PET-MAD-S 1.6+D3(BJ) (machine-learned potential) gives GeCl<sub>3</sub>F<sub>3</sub>Si in C2/m, monoclinic (at a pressure of 4 GPa) a volume per atom of 18.8 Å3/atom. GGA-PBEsol gives Al<sub>4</sub>PbBaO<sub>8</sub> in Pm, monoclinic a volume per atom of 14.5 Å3/atom. GGA-PBEsol gives Fe<sub>8</sub>V in I4/mmm, tetragonal (biaxially strained by -1.5% in the (001) plane) (remark: doubtful) a volume per atom of 10.9 Å3/atom. MACE-MPA-0 (machine-learned potential) predicts that CsRbLa2O4 in P-6m2 has a volume per atom of 20.9 Å3/atom. PET-OMat-S (machine-learned potential) predicts that Al<sub>4</sub>Ni<sub>5</sub>Mo in P4/mmm, tetragonal (biaxially strained by +0.5% in the (001) plane) has a volume per atom of 12.2 Å3/atom. PET-OMAD-S (machine-learned potential) gives ordered Zn<sub>0.375</sub>Hg<sub>0.625</sub>S in Pm, monoclinic a volume per atom of 22.8 Å3/atom. GGA-PBEsol predicts that Sn<sub>2</sub>CuSb<sub>3</sub> in Cm, monoclinic (biaxially strained by -0.5% in the (001) plane) has a volume per atom of 30.8 Å3/atom. r2SCAN+rVV10 gives Sn2NiF6 in P-3 (spins alternating (0001) planes) a volume per atom of 13.8 Å3/atom. B3PW91 gives Cs3RbS2 in P-4m2 a volume per atom of 44.7 Å3/atom. GGA-PBEsol predicts that germanium ditelluride in I-42d, tetragonal has a volume per atom of 31.6 Å3/atom. SevenNet-0+D3(BJ) (machine-learned potential) gives PdSe<sub>2</sub>Br<sub>6</sub> in P-1, triclinic (remark: doubtful: it relaxed to a cell whose proportions differ from the given one's by over 8%) a volume per atom of 30.4 Å3/atom. GGA-PBEsol predicts that Ga<sub>3</sub>Hf<sub>5</sub> in P6<sub>3</sub>/mcm, hexagonal (biaxially strained by -0.8% in the (0001) plane) has a volume per atom of 19.0 Å3/atom. When unstrained Ga3Hf5 (P63/mcm) is measured, the volume is 19.48 Å³/atom (diffraction). PET-MAD-S 1.6 (machine-learned potential) predicts that BaCrO4 in I41/a has a volume per atom of 15.6 Å3/atom. When BaCrO4 (Pnma) is measured, the volume is 15.38 Å³/atom (diffraction). MN15 predicts that ordered Al<sub>0.5</sub>Ga<sub>0.5</sub>N in P-3m1, trigonal has a volume per atom of 8.7 Å3/atom. r²SCAN predicts that MgCd4S3Te2 in R3m (-1.5% uniaxial strain along [0001]) has a volume per atom of 28.6 Å3/atom. rev-vdW-DF2 gives copper(II) iodide in C2/m, monoclinic a volume per atom of 30.8 Å3/atom. B1WC gives FeRb<sub>3</sub>H<sub>6</sub> in Fm-3m, cubic a volume per atom of 15.3 Å3/atom. HSE06 gives CaB<sub>2</sub>Te<sub>4</sub> in I4/m, tetragonal a volume per atom of 28.4 Å3/atom. HSE06+D3 gives C<sub>18</sub>H<sub>10</sub>Cl<sub>2</sub>O<sub>2</sub>S<sub>2</sub> in P-1, triclinic a volume per atom of 11.5 Å3/atom. Measurements on it find a volume of 11.20 Å³/atom (130 K, diffraction). MACE-MPA-0+D3(BJ) (machine-learned potential) predicts that BiScO<sub>3</sub> in Cc, monoclinic (-0.75% [001] uniaxial strain) has a volume per atom of 13.8 Å3/atom. Measurements on unstrained BiScO3 (C2) find a volume of 13.73 Å³/atom (diffraction). r2SCAN+D4 gives C<sub>6</sub>H<sub>2</sub>B<sub>2</sub>Cl<sub>2</sub>O<sub>4</sub> in P-1, triclinic a volume per atom of 12.8 Å3/atom. In the lab, it shows a volume of 13.04 Å³/atom (100 K, diffraction). HSE06 predicts that AlGaCuPt in F-43m, cubic has a volume per atom of 14.0 Å3/atom. rev-vdW-DF2 predicts that ZrSHCl in R3m, rhombohedral has a volume per atom of 16.7 Å3/atom. PET-OMat-S (machine-learned potential) gives Ni<sub>2</sub>GeS<sub>4</sub> in Fd-3m, cubic (biaxially strained by +3% in the (001) plane) a volume per atom of 17.4 Å3/atom. GGA-PBEsol gives ordered Ge<sub>0.5</sub>Sn<sub>0.5</sub>S<sub>0.75</sub>Se<sub>0.25</sub> in R-3m, rhombohedral a volume per atom of 21.9 Å3/atom. r²SCAN gives AgV<sub>3</sub> in Pm-3m, cubic (at a pressure of 2.5 GPa) a volume per atom of 14.1 Å3/atom. r2SCAN+rVV10 gives Rh3Ni3Ru2Al8 in P4/mmm (P4/mmm order with 67% unlike pairs) a volume per atom of 12.6 Å3/atom. AM05 predicts that Al<sub>5</sub>Ni<sub>2</sub>Hf in I4/mmm, tetragonal has a volume per atom of 14.2 Å3/atom. MACE-MPA-0 (machine-learned potential) predicts that Al<sub>6</sub>CuIr<sub>3</sub> in P3m1, trigonal has a volume per atom of 15.7 Å3/atom. r²SCAN gives Ag<sub>3</sub>Pt<sub>4</sub> in R3, rhombohedral a volume per atom of 16.0 Å3/atom. HSE06 gives zinc-blende CdSe in F-43m (+2.25% uniaxial strain along [111]) a volume per atom of 29.3 Å3/atom. Measurements on unstrained CdSe (P63mc) find a volume of 28.05 Å³/atom (diffraction). GFN1-xTB (tight binding) gives In<sub>7</sub>P<sub>5</sub>As<sub>2</sub> in I-4m2, tetragonal (biaxially strained by +4.5% in the (100) plane) a volume per atom of 28.4 Å3/atom.